Relaxed structures from a DFT study of Sc on Ca's site in CaF2 (Fm-3m)

They can include metastable forms and reference structures, such as a clean host or a free molecule. Learned potentials proposed many of the starting structures, and made any amorphous part.

A periodic cell (Ca38F78Sc, charge -1, atomic moments summing to 1.3 μB), relaxed in r2SCAN:
117
Lattice="-8.1575 5.4383 8.1575 -8.1575 -8.1575 5.4383 8.1575 5.4383 8.1575" pbc="T T T"
Ca -2.675 0 2.63
F -4.082 -4.087 4.08
F -4.067 -1.357 4.068
F -1.355 -1.366 4.08
F -4.065 1.354 4.064
F -1.356 1.361 4.084
F 1.363 1.359 4.077
Ca -5.463 -5.452 5.439
Ca -2.72 -2.713 5.427
Ca -5.419 -0.001 5.423
Ca -0.007 -0.002 5.425
Ca -2.724 2.709 5.426
Ca 2.723 2.716 5.43
F -6.811 -6.782 6.776
F -6.789 -4.061 6.799
F -4.08 -4.08 6.794
F -6.79 -1.359 6.796
F -4.074 -1.359 6.794
F -1.359 -1.359 6.796
F -6.79 1.342 6.789
F -4.08 1.361 6.798
F -1.361 1.361 6.801
F 1.356 1.357 6.795
F -6.813 4.062 6.817
F -4.079 4.076 6.797
F -1.365 4.076 6.797
F 1.35 4.075 6.795
F 4.042 4.054 6.781
Ca -8.143 -5.432 8.152
Ca -5.418 -2.717 8.167
Ca -8.162 -0.006 8.152
Ca -2.72 -0.005 8.165
Ca -5.463 2.732 8.152
Ca 0.003 2.722 8.154
F -9.517 -4.081 9.519
F -6.788 -4.072 9.52
F -4.066 -4.073 9.525
F -9.52 -1.378 9.52
F -6.797 -1.366 9.514
F -4.068 -1.36 9.524
F -1.356 -1.353 9.51
F -9.515 1.317 9.516
F -6.795 1.343 9.511
F -4.081 1.368 9.51
F -1.359 1.369 9.513
F 1.368 1.368 9.507
F -6.81 4.059 9.494
F -4.08 4.08 9.511
F -1.363 4.084 9.512
F 1.348 4.081 9.517
F 4.044 4.055 9.531
F -9.507 3.957 9.555
Ca -5.484 5.437 10.834
Ca -8.154 -2.724 10.879
Ca -10.882 -0.003 10.871
Ca -5.435 -0.001 10.869
Ca 0.013 0.009 10.877
Ca -8.145 2.711 10.87
Ca -2.723 2.721 10.879
Ca 2.722 2.721 10.879
Ca 0.004 5.443 10.869
Ca -2.677 -2.718 10.962
F -12.24 -1.362 12.238
F -9.521 -1.365 12.234
F -6.809 -1.361 12.233
F -4.114 -1.335 12.218
F -1.351 -1.238 12.194
F -9.519 1.352 12.237
F -6.791 1.351 12.239
F -4.079 1.366 12.234
F -1.357 1.401 12.232
F 1.362 1.375 12.238
F -6.793 4.072 12.239
F -4.087 4.085 12.225
F -1.362 4.097 12.231
F 1.36 4.085 12.232
F -4.087 6.793 12.22
F -1.36 6.799 12.227
F 1.368 6.792 12.229
Ca -10.886 -2.72 13.592
Ca -5.41 -2.719 13.594
Sc -0.177 -2.719 13.592
Ca -8.156 -0.002 13.593
Ca -2.716 -0.025 13.595
Ca -5.432 2.717 13.594
Ca -0.004 2.725 13.597
Ca -2.726 5.443 13.591
Ca 0.013 8.151 13.595
F -12.236 -1.357 14.948
F -9.518 1.359 14.947
F -4.081 6.792 14.948
F -1.348 9.4 14.912
F -9.524 -1.357 14.952
F -6.808 -1.355 14.951
F -4.115 -1.335 14.97
F -1.346 -1.241 14.992
F -6.802 1.362 14.955
F -4.081 1.365 14.957
F -1.358 1.394 14.958
F -6.798 4.079 14.953
F -4.08 4.078 14.954
F -1.362 4.079 14.953
F -1.359 6.764 14.951
Ca -10.882 0.011 16.321
Ca -5.435 0.003 16.318
Ca -8.166 2.722 16.323
Ca -2.726 2.714 16.316
Ca -5.431 5.44 16.312
Ca -2.716 8.183 16.312
F -9.515 1.359 17.667
F -6.796 1.359 17.669
F -4.089 1.365 17.687
F -6.793 4.085 17.669
F -4.087 4.071 17.68
F -4.079 6.792 17.675
Ca -5.486 2.719 19.072
F -6.812 4.096 20.41

A periodic cell (Ca38F78Sc, charge -2, atomic moments summing to 0.7 μB), relaxed in r2SCAN:
117
Lattice="-8.1575 5.4383 8.1575 -8.1575 -8.1575 5.4383 8.1575 5.4383 8.1575" pbc="T T T"
F -1.44 -1.328 1.362
Ca -2.7 -0.008 2.72
F -4.085 -4.078 4.079
F -4.087 -1.356 4.083
F -1.38 -1.356 4.085
F -4.086 1.367 4.067
F -1.388 1.378 4.095
F 1.357 1.362 4.092
Ca -2.707 -2.725 5.42
Ca 2.726 2.687 5.426
Ca -5.453 -5.479 5.453
Ca -5.435 0.02 5.451
Ca -0.02 0.016 5.451
Ca -2.748 2.722 5.461
F -6.835 -6.72 6.802
F -6.799 -4.056 6.8
F -4.079 -4.08 6.796
F -6.802 -1.359 6.788
F -4.079 -1.373 6.79
F -1.357 -1.372 6.795
F -4.072 1.345 6.781
F -6.797 1.356 6.772
F -1.363 1.371 6.813
F 1.361 1.353 6.818
F -4.076 4.082 6.778
F -1.347 4.075 6.794
F 1.367 4.056 6.796
F 4.091 4.059 6.795
Ca -8.181 -0.011 8.129
Ca -2.716 -0.014 8.147
Ca 2.725 5.427 8.145
Ca -8.155 -5.469 8.163
Ca -5.436 -2.726 8.16
Ca 0.001 2.711 8.177
Ca -5.524 2.797 8.336
Sc -7.964 5.242 8.304
F -9.528 -4.08 9.519
F -6.796 -4.105 9.519
F -4.079 -4.085 9.518
F -9.524 -1.375 9.506
F -6.797 -1.426 9.508
F -4.076 -1.386 9.517
F -1.351 -1.374 9.493
F -6.86 1.162 9.459
F -9.536 1.348 9.513
F -4.001 1.274 9.47
F -1.343 1.351 9.529
F 1.367 1.351 9.53
F -3.892 4.133 9.459
F -1.3 4.075 9.514
F 1.375 4.071 9.521
F 4.056 4.072 9.518
F -5.578 2.852 10.737
Ca -7.99 2.774 10.801
Ca -5.5 5.264 10.8
Ca -8.145 -2.731 10.865
Ca -2.704 -2.715 10.896
Ca -10.856 0.02 10.871
Ca -0.015 -0.024 10.903
Ca -5.437 0.077 10.87
Ca -2.809 2.713 10.873
Ca 2.725 2.714 10.883
Ca 0.001 5.429 10.877
F -9.504 -1.362 12.214
F -6.801 -1.395 12.233
F -4.097 -1.382 12.239
F -12.223 -1.33 12.216
F -1.397 -1.331 12.191
F 1.365 1.348 12.24
F -1.345 1.378 12.241
F -1.338 4.08 12.232
F 1.366 4.074 12.235
F -4.069 6.803 12.246
F -1.348 6.797 12.231
F 1.36 6.796 12.224
F -9.534 1.35 12.251
F -6.839 1.263 12.308
F -4.014 1.285 12.29
F -3.998 4.113 12.314
F -6.863 4.131 12.413
Ca -5.44 2.709 13.493
Ca -10.872 -2.699 13.571
Ca -8.17 -0.011 13.598
Ca -2.673 -0.049 13.599
Ca 0 2.71 13.589
Ca -2.722 5.445 13.594
Ca 0.006 8.164 13.623
F -6.79 -1.373 14.949
F -1.304 -1.422 14.931
F -1.372 4.052 14.94
F -1.377 6.792 14.936
F 1.326 9.552 14.859
F -9.513 -1.366 14.959
F -4.067 -1.37 14.956
F -12.227 -1.342 14.956
F -4.072 1.346 14.955
F -1.355 1.338 14.966
F -9.522 1.35 14.969
F -6.797 1.353 14.958
F -6.796 4.072 15.017
F -4.087 4.067 14.971
F -4.079 6.788 14.972
F -1.325 9.557 14.978
Ca -10.894 -0.018 16.321
Ca -5.439 0.004 16.3
Ca -8.146 2.708 16.318
Ca -2.734 2.705 16.308
Ca -5.436 5.423 16.324
Ca -2.677 8.173 16.324
F -6.791 1.352 17.648
F -9.521 1.35 17.684
F -4.087 1.361 17.671
F -6.794 4.076 17.709
F -4.071 4.077 17.675
F -4.08 6.801 17.68
Ca -5.443 2.721 19.07
F -6.84 4.048 20.427

A periodic cell (Ca38F78Sc, atomic moments summing to 0.8 μB), relaxed in r2SCAN:
117
Lattice="-8.1575 5.4383 8.1575 -8.1575 -8.1575 5.4383 8.1575 5.4383 8.1575" pbc="T T T"
Sc 0 -0.001 0
F -1.327 -1.351 1.331
Ca -2.699 -0.001 2.704
F -4.08 -4.082 4.079
F -4.072 -1.358 4.075
F -1.36 -1.362 4.07
F -4.071 1.356 4.071
F -1.36 1.361 4.071
F 1.362 1.361 4.07
Ca -5.449 -5.441 5.441
Ca -2.722 -2.72 5.438
Ca -5.436 0 5.434
Ca 0.001 -0.001 5.431
Ca -2.723 2.718 5.435
Ca 2.723 2.718 5.436
F -6.831 -6.807 6.771
F -6.794 -4.08 6.801
F -4.08 -4.079 6.801
F -6.799 -1.36 6.799
F -4.077 -1.359 6.796
F -1.357 -1.359 6.798
F -6.794 1.359 6.792
F -4.081 1.361 6.796
F -1.36 1.359 6.792
F 1.36 1.358 6.795
F -6.831 4.088 6.827
F -4.091 4.076 6.796
F -1.364 4.077 6.798
F 1.366 4.078 6.797
F 4.093 4.078 6.798
Ca -8.156 -5.442 8.15
Ca -5.434 -2.718 8.161
Ca -8.157 0.005 8.156
Ca -2.722 0.001 8.157
Ca -5.451 2.722 8.155
Ca 0 2.717 8.157
Ca -2.729 5.437 8.156
Ca 2.729 5.439 8.159
F -9.517 -4.08 9.516
F -6.796 -4.08 9.517
F -4.072 -4.075 9.523
F -9.518 -1.36 9.52
F -6.796 -1.358 9.517
F -4.073 -1.36 9.522
F -1.36 -1.356 9.524
F -9.52 1.358 9.518
F -6.796 1.361 9.521
F -4.08 1.363 9.514
F -1.36 1.358 9.516
F 1.362 1.358 9.515
F -6.831 4.088 9.486
F -4.093 4.077 9.518
F -1.364 4.078 9.514
F 1.363 4.079 9.517
F 4.093 4.077 9.516
Ca -8.156 -2.72 10.876
Ca -2.699 -2.716 10.892
Ca -10.88 -0.001 10.876
Ca -5.436 0.001 10.876
Ca 0 -0.004 10.885
Ca -8.16 2.722 10.867
Ca -2.722 2.717 10.878
Ca 2.722 2.72 10.877
Ca -5.458 5.436 10.862
Ca -0.001 5.439 10.877
F -12.252 -1.359 12.237
F -9.521 -1.361 12.236
F -6.794 -1.36 12.239
F -4.066 -1.359 12.236
F -9.519 1.36 12.239
F -6.797 1.361 12.237
F -4.078 1.356 12.24
F -1.361 1.357 12.233
F 1.362 1.359 12.235
F -6.797 4.074 12.229
F -4.085 4.078 12.231
F -1.361 4.077 12.236
F 1.36 4.077 12.234
F -4.085 6.794 12.231
F -1.361 6.799 12.236
F 1.36 6.798 12.237
F -1.327 -1.369 12.266
Ca -8.158 0.001 13.597
Ca -2.707 -0.005 13.597
Ca -5.435 2.717 13.597
Ca 0 2.714 13.597
Ca -2.723 5.436 13.593
Ca 0.001 8.16 13.604
F -1.324 -1.369 14.926
F -12.249 -1.36 14.955
F -9.523 -1.36 14.956
F -6.794 -1.359 14.956
F -4.065 -1.358 14.958
F -9.517 1.36 14.959
F -6.798 1.36 14.961
F -4.076 1.357 14.957
F -1.363 1.357 14.961
F -6.8 4.078 14.955
F -4.08 4.077 14.957
F -1.358 4.078 14.955
F -4.077 6.798 14.953
F -1.364 6.798 14.952
F -1.325 9.525 14.983
Ca -10.881 0 16.318
Ca -5.435 0 16.319
Ca -8.159 2.72 16.323
Ca -2.722 2.719 16.319
Ca -5.436 5.438 16.315
Ca -2.707 8.16 16.314
F -9.519 1.357 17.685
F -6.798 1.357 17.682
F -4.086 1.362 17.682
F -6.797 4.08 17.685
F -4.085 4.076 17.678
F -4.078 6.801 17.675
Ca -5.458 2.718 19.049
F -6.831 4.069 20.424

A periodic cell (Ca19F40Sc, charge +1), relaxed in HSE06:
60
Lattice="-2.7192 5.4383 8.1575 8.1575 5.4383 2.7192 -8.1575 5.4383 -2.7192" pbc="T T T"
F -6.9 6.695 -1.466
F -4.122 4.072 -1.347
F -4.122 6.806 -1.347
Sc 0.001 0.001 0.001
Ca -2.723 2.728 0.01
Ca -5.431 5.438 0.013
Ca 0.002 5.439 0.002
Ca -2.723 8.149 0.009
F -6.794 6.805 1.315
F -1.252 9.623 1.255
F 1.256 9.618 1.256
F -4.071 4.083 1.379
F -1.355 4.059 1.381
F 1.382 4.056 1.355
F -4.071 6.794 1.379
F -1.355 6.822 1.38
F 1.382 6.819 1.356
F -4.034 9.511 1.363
Ca 0.009 2.731 2.725
Ca -2.717 5.44 2.75
Ca 2.749 5.439 2.719
Ca 0.01 8.147 2.724
Ca -5.437 8.158 2.72
Ca -2.73 10.877 2.725
F 6.906 6.7 3.978
F -1.371 9.51 4.035
F 1.363 9.512 4.036
F -1.371 12.244 4.036
F -1.347 4.071 4.125
F 1.38 4.084 4.073
F -4.081 6.805 4.124
F -1.346 6.807 4.123
F 1.38 6.795 4.073
F 4.124 6.804 4.082
F -6.841 9.512 4.076
F -4.096 9.522 4.086
F -4.096 12.233 4.086
F -9.622 9.623 4.186
Ca 0.011 5.439 5.431
Ca -2.727 8.166 5.434
Ca 2.72 8.158 5.439
Ca -5.466 10.877 5.439
Ca 0.001 10.878 5.412
Ca -2.728 13.588 5.435
F 1.316 6.804 6.796
F -4.099 9.495 6.804
F -1.364 9.498 6.776
F 1.354 9.522 6.78
F 4.076 9.512 6.842
F 1.355 12.233 6.779
F -4.099 12.257 6.803
F -1.364 12.26 6.777
F -3.974 6.694 6.907
F -1.465 6.699 6.901
Ca 0.006 8.169 8.148
Ca 2.714 10.877 8.148
Ca 0.006 13.586 8.149
F 1.405 9.51 9.506
F 1.405 12.245 9.505
F 4.184 9.617 9.623

A periodic cell (Ca19F40Sc, net moment 1 μB), relaxed in HSE06:
60
Lattice="-2.7192 5.4383 8.1575 8.1575 5.4383 2.7192 -8.1575 5.4383 -2.7192" pbc="T T T"
F -4.091 4.082 -1.362
F -6.826 6.794 -1.388
F -4.089 6.804 -1.363
Ca -2.713 2.72 -0.001
Ca -5.45 5.443 -0.015
Ca -2.712 8.166 0
F -6.799 6.803 1.349
F -1.333 9.532 1.331
F 1.33 9.533 1.329
F -4.082 4.084 1.359
F -1.361 4.083 1.361
F 1.363 4.084 1.358
F -4.082 6.803 1.357
F -1.361 6.803 1.363
F 1.363 6.804 1.359
F -4.069 9.523 1.358
Ca 0 2.72 2.71
Ca -2.723 5.444 2.717
Ca 2.718 5.443 2.72
Ca -5.439 8.162 2.718
Ca -0.001 8.168 2.709
Ca -2.705 10.882 2.707
F 6.827 6.793 4.049
F -1.361 4.082 4.084
F 1.36 4.083 4.079
F -4.08 6.802 4.085
F -1.36 6.805 4.086
F 1.36 6.803 4.078
F 4.09 6.803 4.077
F -9.546 9.532 4.103
F -6.81 9.523 4.077
F -4.081 9.522 4.075
F -1.362 9.52 4.07
F 1.359 9.522 4.067
F -4.082 12.242 4.076
F -1.362 12.243 4.068
Ca -0.017 5.442 5.445
Ca -2.724 8.157 5.444
Ca 2.718 8.162 5.436
Ca -5.439 10.881 5.434
Ca 0.001 10.882 5.437
Ca -2.721 13.605 5.445
F -4.053 6.794 6.823
F -1.391 6.793 6.825
F 1.346 6.802 6.795
F -4.085 9.522 6.796
F -1.362 9.521 6.792
F 1.361 9.522 6.795
F 4.076 9.521 6.806
F -4.085 12.242 6.796
F -1.36 12.241 6.791
F 1.36 12.241 6.796
Sc -2.721 5.443 8.155
Ca -0.009 8.16 8.155
Ca -2.72 10.882 8.155
Ca 2.728 10.884 8.17
Ca -0.01 13.604 8.153
F 1.369 9.52 9.515
F 4.105 9.532 9.542
F 1.367 12.242 9.517

A periodic cell (Ca19F40Sc, charge -1, net moment 2 μB), relaxed in HSE06:
60
Lattice="-2.7192 5.4383 8.1575 8.1575 5.4383 2.7192 -8.1575 5.4383 -2.7192" pbc="T T T"
F -6.804 6.789 -1.362
Ca -2.701 2.643 -0.004
Ca -5.438 5.439 -0.029
Ca -0.012 5.439 0.011
Ca -2.701 8.235 -0.003
F -4.077 4.078 1.346
F -4.077 6.8 1.346
F -1.359 4.093 1.36
F 1.356 4.086 1.368
F -6.783 6.795 1.366
F -1.359 6.785 1.36
F 1.357 6.792 1.368
F -1.31 9.423 1.442
F -4.126 9.475 1.406
F 1.353 9.528 1.357
Ca -2.691 10.877 2.63
Ca 0.033 2.736 2.73
Ca -2.727 5.439 2.698
Ca 2.78 5.439 2.727
Sc 7.947 5.439 2.714
Ca -5.439 8.142 2.741
Ca 0.033 8.142 2.73
F -1.353 4.082 4.072
F 1.36 4.086 4.097
F -4.072 6.794 4.059
F -1.353 6.796 4.073
F 1.36 6.793 4.097
F 4.032 6.841 4.125
F -9.529 9.526 4.075
F -6.797 9.523 4.084
F -4.069 9.52 4.079
F -1.333 9.525 4.091
F 1.374 9.521 4.085
F -4.069 12.235 4.079
F -1.333 12.229 4.091
F 6.847 6.893 4.162
Ca -2.696 8.177 5.417
Ca -5.42 10.877 5.447
Ca 0.014 10.878 5.45
Ca -2.695 13.578 5.417
Ca -0.022 5.439 5.459
Ca 2.718 8.175 5.46
F -4.035 6.894 6.707
F -1.372 6.79 6.794
F 1.36 6.794 6.804
F -6.789 9.52 6.793
F -4.068 9.534 6.799
F -1.355 9.523 6.804
F 1.354 9.514 6.804
F 4.085 9.522 6.778
F -6.789 12.235 6.793
F -4.068 12.221 6.799
F -1.355 12.232 6.804
F 1.354 12.241 6.804
Ca -0.036 8.122 8.154
Ca 2.732 10.878 8.249
Ca -0.036 13.633 8.154
F 4.122 9.423 9.426
F 1.3 9.471 9.476
F 1.299 12.284 9.477

A periodic cell (Ca19F40Sc, charge -2, net moment 1 μB), relaxed in HSE06:
60
Lattice="-2.7192 5.4383 8.1575 8.1575 5.4383 2.7192 -8.1575 5.4383 -2.7192" pbc="T T T"
F -4.094 6.847 -1.351
F -6.848 6.915 -1.361
Ca -5.513 5.313 -0.073
Ca -2.783 2.738 -0.019
Ca -2.749 8.213 0.023
Sc 0.151 10.767 0.127
F -1.359 4.099 1.326
F 1.266 6.677 1.308
F 1.356 4.105 1.365
F 4.068 4.108 1.397
F -3.995 4.175 1.442
F -1.394 6.834 1.352
F -6.835 6.861 1.361
F -4.102 6.87 1.369
F -4.154 9.576 1.373
F -1.486 9.573 1.373
F 2.559 8.356 2.604
Ca -0.012 2.75 2.696
Ca -2.713 5.525 2.716
Ca 2.687 5.567 2.724
Ca -5.491 8.194 2.707
Ca 0.154 8.281 2.656
Ca -2.708 10.906 2.727
F -1.388 4.128 4.033
F 6.833 6.789 4.043
F -9.596 9.601 3.968
F 1.313 4.117 4.069
F -4.091 6.85 4.06
F -1.385 6.85 4.099
F 4.135 6.803 4.13
F -6.831 9.572 4.058
F -4.108 9.563 4.066
F -1.395 9.582 4.111
F -4.095 12.3 4.068
F -1.397 12.306 4.084
F 1.302 6.766 4.17
F 1.272 9.647 4.277
Ca 2.704 8.226 5.338
Ca -2.726 8.193 5.446
Ca -5.454 10.953 5.399
Ca -0.043 5.481 5.465
Ca -0.032 10.971 5.493
Ca -2.754 13.663 5.451
F -4.126 6.907 6.744
F -6.609 9.61 6.735
F -1.411 6.826 6.822
F 1.348 6.872 6.797
F -4.025 9.596 6.762
F -1.35 9.555 6.814
F 4.063 9.57 6.819
F -4.12 12.306 6.779
F -1.403 12.303 6.795
F 1.349 12.29 6.8
F 1.355 9.563 6.873
Ca -2.758 10.91 8.137
Ca -0.015 8.179 8.189
Ca 2.719 10.925 8.17
Ca -0.103 13.734 8.36
F 1.391 12.193 9.482
F 4.084 9.61 9.55

A periodic cell (Ca19F40Sc, charge -3, net moment 2 μB), relaxed in HSE06:
60
Lattice="-2.7192 5.4383 8.1575 8.1575 5.4383 2.7192 -8.1575 5.4383 -2.7192" pbc="T T T"
F -6.824 6.989 -1.371
F -4.07 6.854 -1.348
Ca -5.566 5.303 -0.114
Ca -2.796 2.733 -0.019
Ca -2.739 8.205 0.014
Sc 0.215 10.693 0.251
F -1.354 4.107 1.311
F 1.283 6.655 1.329
F 1.351 4.116 1.363
F 4.051 4.102 1.408
F -1.403 6.812 1.354
F -6.823 6.877 1.374
F -4.091 6.881 1.378
F -1.572 9.546 1.369
F -4.185 9.581 1.376
F -3.982 4.17 1.451
Ca 0.165 8.332 2.618
F 2.576 8.355 2.623
Ca -0.021 2.726 2.685
Ca -2.712 5.523 2.711
Ca 2.676 5.562 2.729
Ca -5.484 8.196 2.701
Ca -2.675 10.911 2.729
F -9.568 9.581 3.898
F -1.396 4.124 4.001
F 6.775 6.84 4.036
F -6.796 9.57 4.028
F 1.295 4.112 4.062
F -4.092 6.847 4.055
F -1.401 6.839 4.102
F 4.124 6.79 4.142
F -4.098 9.562 4.066
F -1.41 9.571 4.14
F -4.09 12.298 4.072
F -1.408 12.32 4.104
F 1.301 6.758 4.177
F 1.297 9.624 4.332
Ca 2.715 8.219 5.332
Ca -5.469 10.942 5.397
Ca -0.051 5.491 5.477
Ca -2.726 8.186 5.46
Ca -0.022 10.967 5.471
Ca -2.761 13.674 5.48
F -4.161 6.943 6.721
F -6.567 9.584 6.738
F -1.404 6.863 6.804
F 1.373 6.887 6.787
F -3.998 9.616 6.757
F -1.335 9.565 6.819
F 4.06 9.569 6.816
F -4.124 12.293 6.766
F -1.389 12.278 6.779
F 1.363 12.279 6.787
F 1.363 9.564 6.899
Ca -2.744 10.931 8.143
Ca -0.012 8.168 8.182
Ca 2.717 10.933 8.18
Ca -0.136 13.762 8.353
F 4.04 9.609 9.528
F 1.379 12.176 9.488

A periodic cell (Ca19F40Sc, charge -3), relaxed in HSE06 with forces of up to 0.27 eV/Å left:
60
Lattice="-2.7192 5.4383 8.1575 8.1575 5.4383 2.7192 -8.1575 5.4383 -2.7192" pbc="T T T"
F -4.044 6.891 -1.28
F -6.951 6.966 -1.339
Ca -5.519 5.29 -0.195
Ca -2.748 2.695 0.013
Ca -2.728 8.236 0.033
F -1.344 4.118 1.33
F 1.272 6.688 1.307
F -1.379 6.826 1.35
F 1.355 4.103 1.369
F 4.052 4.106 1.399
F -3.97 4.173 1.441
F -6.838 6.868 1.354
F -4.075 6.875 1.39
F -1.52 9.544 1.405
F -4.173 9.578 1.364
F 2.573 8.347 2.637
Ca -0.047 2.785 2.739
Ca -2.706 5.531 2.723
Ca 2.666 5.564 2.715
Ca -5.479 8.17 2.68
Ca 0.139 8.286 2.652
Ca -2.706 10.903 2.725
F -9.699 9.565 3.919
F -1.412 4.131 4.042
F -6.772 9.5 4.002
F 1.299 4.117 4.07
F -4.099 6.841 4.064
F 4.117 6.785 4.13
F 6.794 6.825 4.086
F -1.401 6.855 4.1
F -4.111 9.562 4.053
F -1.402 9.591 4.123
F -4.099 12.284 4.056
F -1.403 12.305 4.098
F 1.273 6.754 4.166
F 1.258 9.649 4.269
Ca 2.703 8.243 5.289
Ca -2.755 8.22 5.422
Ca -5.545 10.952 5.394
Ca -2.809 13.629 5.429
Ca -0.025 10.969 5.507
Ca -0.045 5.488 5.593
Sc -10.44 10.789 5.576
F -4.139 6.914 6.74
F 1.418 6.939 6.739
F -1.477 6.91 6.77
F -6.504 9.538 6.79
F -3.984 9.603 6.757
F -1.33 9.565 6.82
F 4.048 9.565 6.803
F -4.123 12.289 6.775
F -1.405 12.307 6.784
F 1.364 12.265 6.792
F 1.353 9.564 6.873
Ca -2.736 10.911 8.125
Ca -0.01 8.08 8.191
Ca 2.71 10.91 8.184
Ca -0.095 13.835 8.363
F 4.054 9.584 9.544
F 1.386 12.184 9.491

A periodic cell (Ca19F40Sc, charge -3), relaxed in HSE06:
60
Lattice="-2.7192 5.4383 8.1575 8.1575 5.4383 2.7192 -8.1575 5.4383 -2.7192" pbc="T T T"
F -6.849 6.992 -1.378
F -4.07 6.858 -1.339
Ca -5.552 5.307 -0.127
Ca -2.776 2.724 -0.011
Ca -2.735 8.206 0.015
Sc 0.247 10.703 0.251
F -1.353 4.107 1.306
F 1.284 6.662 1.324
F 1.351 4.119 1.37
F 4.046 4.102 1.408
F -3.982 4.168 1.445
F -1.398 6.81 1.352
F -6.824 6.879 1.372
F -4.09 6.878 1.377
F -1.568 9.529 1.389
F -4.186 9.58 1.37
Ca 0.161 8.334 2.611
F 2.558 8.373 2.61
Ca -0.029 2.733 2.693
Ca -2.709 5.524 2.713
Ca 2.672 5.562 2.729
Ca -5.482 8.196 2.698
Ca -2.679 10.913 2.728
F -9.604 9.597 3.892
F -1.399 4.125 3.997
F -6.802 9.559 4.027
F 1.29 4.115 4.069
F -4.092 6.847 4.059
F 4.114 6.792 4.138
F 6.767 6.844 4.057
F -1.391 6.851 4.096
F -4.101 9.56 4.061
F -1.409 9.576 4.142
F -4.094 12.296 4.067
F -1.409 12.321 4.11
F 1.293 6.767 4.168
F 1.291 9.631 4.32
Ca 2.71 8.221 5.323
Ca -5.479 10.94 5.396
Ca -0.05 5.492 5.484
Ca -2.723 8.186 5.457
Ca -0.025 10.97 5.474
Ca -2.774 13.667 5.474
F -4.137 6.921 6.735
F -1.413 6.854 6.818
F 1.377 6.893 6.781
F -6.547 9.569 6.752
F -3.987 9.604 6.751
F -1.326 9.562 6.824
F 4.058 9.569 6.808
F -4.126 12.282 6.765
F -1.389 12.287 6.78
F 1.366 12.279 6.79
F 1.368 9.566 6.895
Ca -2.743 10.928 8.14
Ca -0.008 8.165 8.182
Ca 2.723 10.927 8.186
Ca -0.127 13.772 8.349
F 4.034 9.591 9.531
F 1.387 12.18 9.496

A periodic cell (Ca19F40Sc, charge -2, net moment 3 μB), relaxed in HSE06:
60
Lattice="-2.7192 5.4383 8.1575 8.1575 5.4383 2.7192 -8.1575 5.4383 -2.7192" pbc="T T T"
F -4.075 6.852 -1.355
F -6.804 6.924 -1.346
Ca -5.516 5.362 -0.064
Ca -2.755 2.742 -0.026
Ca -2.739 8.204 0.014
Sc 0.191 10.706 0.225
F -1.367 4.1 1.331
F 1.266 6.657 1.313
F 1.347 4.089 1.362
F 4.063 4.114 1.406
F -4.023 4.156 1.418
F -1.409 6.818 1.353
F -6.827 6.87 1.384
F -4.114 6.854 1.36
F -1.508 9.539 1.38
F -4.157 9.578 1.375
F 2.384 8.534 2.422
Ca -0.017 2.73 2.697
Ca -2.723 5.507 2.712
Ca 2.674 5.538 2.718
Ca -5.479 8.202 2.712
Ca 0.104 8.285 2.663
Ca -2.699 10.918 2.719
F -1.391 4.131 4.03
F 6.801 6.811 4.048
F -9.537 9.56 3.963
F -6.802 9.578 4.044
F 1.309 4.121 4.067
F -4.092 6.847 4.063
F 1.316 6.796 4.145
F 4.094 6.829 4.102
F -1.377 6.853 4.085
F -4.092 9.561 4.069
F -1.4 9.574 4.119
F -4.087 12.304 4.063
F -1.398 12.31 4.096
F 1.283 9.638 4.311
Ca 2.701 8.232 5.376
Ca -5.444 10.947 5.397
Ca -0.038 5.488 5.464
Ca -2.719 8.177 5.46
Ca -0.03 10.965 5.488
Ca -2.747 13.669 5.47
F -6.587 9.606 6.731
F -1.393 6.825 6.825
F -4.115 6.888 6.763
F 1.361 6.876 6.788
F -1.342 9.549 6.814
F -4.012 9.582 6.766
F 4.063 9.574 6.82
F -4.112 12.29 6.774
F -1.395 12.282 6.793
F 1.345 12.304 6.821
F 1.363 9.573 6.898
Ca -2.752 10.907 8.141
Ca -0.011 8.173 8.182
Ca 2.725 10.931 8.197
Ca -0.089 13.722 8.297
F 1.373 12.218 9.504
F 4.077 9.594 9.555

A periodic cell (Ca19F40Sc, charge -2, net moment 1 μB), relaxed in HSE06:
60
Lattice="-2.7192 5.4383 8.1575 8.1575 5.4383 2.7192 -8.1575 5.4383 -2.7192" pbc="T T T"
F -4.107 6.842 -1.352
F -6.851 6.934 -1.4
Ca -5.538 5.299 -0.085
Ca -2.794 2.745 -0.016
Ca -2.762 8.199 0.019
Sc 0.137 10.811 0.173
F -1.359 4.106 1.324
F 1.261 6.695 1.301
F -1.498 9.545 1.342
F 1.358 4.113 1.363
F 4.07 4.111 1.4
F -3.996 4.175 1.445
F -1.393 6.834 1.354
F -6.827 6.86 1.35
F -4.107 6.862 1.371
F -4.164 9.577 1.371
F 2.561 8.357 2.603
Ca -0.014 2.747 2.697
Ca -2.714 5.526 2.717
Ca 2.682 5.572 2.722
Ca -5.486 8.196 2.704
Ca 0.156 8.295 2.666
Ca -2.692 10.896 2.72
F -1.39 4.126 4.027
F 6.813 6.817 4.039
F -9.585 9.57 3.974
F 1.308 4.117 4.068
F -1.384 6.848 4.104
F 4.13 6.798 4.128
F -4.094 6.85 4.069
F -6.822 9.571 4.055
F -4.099 9.559 4.068
F -1.392 9.568 4.108
F -4.093 12.299 4.061
F -1.396 12.305 4.087
F 1.296 6.766 4.17
F 1.275 9.641 4.283
Ca 2.707 8.223 5.341
Ca -5.452 10.955 5.393
Ca -0.053 5.473 5.473
Ca -2.727 8.185 5.454
Ca -0.029 10.973 5.485
Ca -2.752 13.664 5.451
F -6.616 9.611 6.725
F -1.402 6.835 6.839
F -4.111 6.897 6.773
F 1.354 6.876 6.793
F -4.031 9.592 6.761
F -1.349 9.562 6.808
F 4.064 9.567 6.825
F -4.125 12.303 6.776
F -1.401 12.298 6.797
F 1.351 12.294 6.799
F 1.365 9.57 6.877
Ca -2.761 10.912 8.137
Ca -0.002 8.192 8.177
Ca 2.735 10.921 8.182
Ca -0.09 13.729 8.346
F 1.397 12.197 9.478
F 4.1 9.603 9.578
